First-principles data

| Crystal | Symmetry | System | observed | Functional | Remark | Result |
|---|---|---|---|---|---|---|
| monoclinic Co-Pt compound CoPt3 | C2/m, monoclinic | +3.6% equibiaxial strain in (001), other strain components zero | unstrained Co0.25Pt0.75 (Pm-3m): saturation moment per atom 0.61 μB | LDA | - | net magnetic moment 0.72 μB/atom |
| L12-ordered CrPt3 | - | biaxial ε∥ = +0.75%, (110) plane | - | PET-OMat-S (machine-learned potential) | without LO-TO splitting | highest zone-center phonon frequency 198 cm-1 |